DFT results

NbP (P6̄m2, hexagonal), +0.5% biaxial strain in the (0001) plane by DFT (PBE) → average DOS within approximately ±0.2 eV of the Fermi level 0.267 states/eV per atom, mean carrier speed at the Fermi energy 3.155 10⁵ m/s, strain-induced change in total energy 0.750 meV per atom, mean in-plane stress σ_∥ (positive = tensile) 1.295 GPa
V₅SnN₆ (C2/m, monoclinic) by PET-OMat-S (machine-learned potential) → ΔH_f -0.6 eV atom⁻¹
PbSrZr₂O₆ (Amm2, orthorhombic) by MACE-MPA-0 (machine-learned potential) → ΔH_f -3.0 eV atom⁻¹
SnGeTi₂O₈ (P3, trigonal), at 6 GPa by r2SCAN meta-GGA → CBM effective mass 1.19 m_0
ZrPCl (P3m1, trigonal) by PBE+D3(BJ) (remark: without LO-TO splitting) → highest optical phonon frequency at Γ 356 cm^-1
TiCoSi (P6̄2m, hexagonal), -2.4% biaxial strain in the (11-20) plane by DFT (PBE) → (112̄0) out-of-plane strain 2.061 %
Nb₃MoSe₈ (Pmm2, orthorhombic), -1.5% biaxial strain in the (010) plane by DFT (PBE) → computed energy band gap 0.0 eV
ordered Ga₀.₇₅Al₀.₂₅N (Pm, monoclinic), +1% biaxial strain in the (001) plane by DFT (PBEsol) → strain-induced change in total energy 2.678 meV per atom, mean in-plane stress σ_∥ (positive = tensile) 3.892 GPa
NiBr₂ (R3̄m, rhombohedral), +2.4% biaxial strain in the (0001) plane by vdW-DF-C09 → V/N 23 Å³ per atom [measured: unstrained NiBr2 (R-3m): volume 24.21 Å³/atom (diffraction)]
Li₅TaSe₅ (C2/m, monoclinic) by DFT (PBE) → ΔH_f -1.0 eV atom⁻¹
K₂TaNbO₆ (R3m, rhombohedral) by r2SCAN meta-GGA (remark: doubtful) → orientationally averaged effective hole mass (harmonic average) 1.523 m_0
ZrSi2O6 (C222), at 3 GPa by r2SCAN meta-GGA → CBM effective mass 0.57 m_0